r2SCAN meta-GGA gives LiOSc₂ in R-3m, rhombohedral a maximum local magnetic moment of 0.29 Bohr magnetons, a saturation magnetization of 0.00 T, an absolute DOS spin polarization at EF of 0.00 % and a magnetic energy difference ΔE = E_other − EFM (lowest-energy other order) of -29 meV per magnetic atom.
r2SCAN meta-GGA predicts that Ca₄O₁₁Ti₄ in Pm, monoclinic has a maximum local magnetic moment of 0.27 Bohr magnetons, a saturation magnetization of 0.10 T, an absolute DOS spin polarization at EF of 85 % and a magnetic energy difference ΔE = E_other − EFM (lowest-energy other order) of 6 meV per magnetic atom.
r2SCAN meta-GGA predicts that CrIr₆O₃₆Sc₁₇ in P1, triclinic (remark: the magnetic order is undecided) has a maximum local magnetic moment of 2.42 Bohr magnetons, a saturation magnetization of 0.05 T and a magnetic energy difference ΔE = E_other − EFM (lowest-energy other order) of 0.0 meV per magnetic atom.
r2SCAN+U predicts that LiMnO₆Si₂ in P-1, triclinic has a maximum local magnetic moment of 3.31 Bohr magnetons, a saturation magnetization of 0.00 T and a magnetic energy difference ΔE = E_other − EFM (lowest-energy other order) of -6 meV per magnetic atom.
Experimentally, CuFeO2 (delafosite, R-3m) has an ordered moment of 4.4 μB (for Fe). Experimentally, CuFeO2 (delafossite, rhombohedral, R-3m) has a saturation moment per atom of 1.25 μB (powder, in a saturating field, 8 K, pulsed-field magnetization). r2SCAN+U predicts that hexagonal cuprous ferrite has a maximum local magnetic moment of 4.00 Bohr magnetons, a saturation magnetization of 0.00 T and a magnetic energy difference ΔE = E_other − EFM (lowest-energy other order) of -12 meV per magnetic atom.
r2SCAN meta-GGA gives NbTi in Cmmm, orthorhombic a maximum local magnetic moment of 0.81 Bohr magnetons, a saturation magnetization of 0.37 T, an absolute DOS spin polarization at EF of 19 % and a magnetic energy difference ΔE = E_other − EFM (lowest-energy other order) of 7 meV per magnetic atom.
r2SCAN meta-GGA predicts that D03 Co₃Fe has a maximum local magnetic moment of 2.94 Bohr magnetons, a saturation magnetization of 2.24 T, an absolute DOS spin polarization at EF of 71 % and a magnetic energy difference ΔE = E_other − EFM (lowest-energy other order) of 290 meV per magnetic atom.
r2SCAN meta-GGA gives CoPuSi₂ in P2₁/m, monoclinic a maximum local magnetic moment of 4.71 Bohr magnetons and a magnetic energy difference ΔE = E_other − EFM (lowest-energy other order) of -80 meV per magnetic atom.
r2SCAN meta-GGA predicts that HfCoGe in Pnma has a maximum local magnetic moment of 1.01 Bohr magnetons, a saturation magnetization of 0.24 T, an absolute DOS spin polarization at EF of 16 % and a magnetic energy difference ΔE = E_other − EFM (lowest-energy other order) of 7 meV per magnetic atom.
r2SCAN+U predicts that CrO₆PdTi in P4₂nm, tetragonal has a maximum local magnetic moment of 1.77 Bohr magnetons, a saturation magnetization of 0.25 T and a magnetic energy difference ΔE = E_other − EFM (lowest-energy other order) of 2 meV per magnetic atom.
r2SCAN meta-GGA predicts that HfReTi in P4/nmm, tetragonal has a maximum local magnetic moment of 0.27 Bohr magnetons, a saturation magnetization of 0.00 T, an absolute DOS spin polarization at EF of 0.00 % and a magnetic energy difference ΔE = E_other − EFM (lowest-energy other order) of -25 meV per magnetic atom.
r2SCAN meta-GGA predicts that BeHfTe in P4/nmm, tetragonal has a maximum local magnetic moment of 0.31 Bohr magnetons, a saturation magnetization of 0.00 T, an absolute DOS spin polarization at EF of 0.00 % and a magnetic energy difference ΔE = E_other − EFM (lowest-energy other order) of -5 meV per magnetic atom.
r2SCAN meta-GGA gives TiFe5 in Cmmm a maximum local magnetic moment of 2.63 Bohr magnetons, a saturation magnetization of 1.67 T and an absolute DOS spin polarization at EF of 47 %.
When Ca2MnWO6 (P21/c) is measured, the ordered moment is 4.91 μB (for Mn, 1.9 K, neutron powder diffraction). r2SCAN+U predicts that Ca2MnWO6 in P21/c has a maximum local magnetic moment of 4.20 Bohr magnetons, a saturation magnetization of 0.00 T and a magnetic energy difference ΔE = E_other − EFM (lowest-energy other order) of -7 meV per magnetic atom.
r2SCAN+U gives Ba3CdCr4(PO4)8 in P1 (remark: the magnetic order is undecided) a maximum local magnetic moment of 1.82 Bohr magnetons, a saturation magnetization of 0.15 T and a magnetic energy difference ΔE = E_other − EFM (lowest-energy other order) of 0.0 meV per magnetic atom.
r2SCAN meta-GGA predicts that La₄O₃₀Si₄Ti₉ in C2/m, monoclinic has a maximum local magnetic moment of 0.68 Bohr magnetons, a saturation magnetization of 0.00 T, an absolute DOS spin polarization at EF of 0.00 % and a magnetic energy difference ΔE = E_other − EFM (lowest-energy other order) of -9 meV per magnetic atom.
HSE06+D3 predicts that MoS₁₆Te₇ in R-3m, rhombohedral has a maximum local magnetic moment of 1.54 Bohr magnetons and a saturation magnetization of 0.04 T.
In experiments on Cr3S4 (C2/m), the ordered moment is 2.3 μB (monoclinic, for Cr, neutron diffraction). r2SCAN meta-GGA gives monoclinic Cr₃S₄ a maximum local magnetic moment of 3.19 Bohr magnetons, a saturation magnetization of 0.00 T, an absolute DOS spin polarization at EF of 0.00 % and a magnetic energy difference ΔE = E_other − EFM (lowest-energy other order) of -11 meV per magnetic atom.
r2SCAN meta-GGA predicts that CsOSe₂Ti₂ in P4/mmm, tetragonal has a maximum local magnetic moment of 0.68 Bohr magnetons, a saturation magnetization of 0.00 T, an absolute DOS spin polarization at EF of 0.00 % and a magnetic energy difference ΔE = E_other − EFM (lowest-energy other order) of -32 meV per magnetic atom.
r2SCAN+rVV10 gives Cd₂₃Hg₈OsTe₃₂ in P222, orthorhombic a maximum local magnetic moment of 1.00 Bohr magnetons, a saturation magnetization of 0.00 T and a magnetic energy difference ΔE = E_other − EFM (lowest-energy other order) of -6 meV per magnetic atom.
r2SCAN+rVV10 predicts that In₂La₆O in Fm-3m, cubic (remark: the magnetic order is undecided) has a maximum local magnetic moment of 0.06 Bohr magnetons, a saturation magnetization of 0.00 T, an absolute DOS spin polarization at EF of 0.00 % and a magnetic energy difference ΔE = E_other − EFM (lowest-energy other order) of -4 meV per magnetic atom.
r2SCAN meta-GGA predicts that Ga₂IrO₆ in Pnnm, orthorhombic has a maximum local magnetic moment of 0.39 Bohr magnetons, a saturation magnetization of 0.00 T, an absolute DOS spin polarization at EF of 0.00 % and a magnetic energy difference ΔE = E_other − EFM (lowest-energy other order) of -18 meV per magnetic atom.
r2SCAN meta-GGA predicts that melilite-type Ge₂MnOS₆Sr₂ has a maximum local magnetic moment of 4.18 Bohr magnetons, a saturation magnetization of 0.00 T and a magnetic energy difference ΔE = E_other − EFM (lowest-energy other order) of -12 meV per magnetic atom.
r2SCAN meta-GGA predicts that FeGe₃La in I4mm, tetragonal has a maximum local magnetic moment of 1.74 Bohr magnetons, a saturation magnetization of 0.15 T, an absolute DOS spin polarization at EF of 5 % and a magnetic energy difference ΔE = E_other − EFM (lowest-energy other order) of 49 meV per magnetic atom.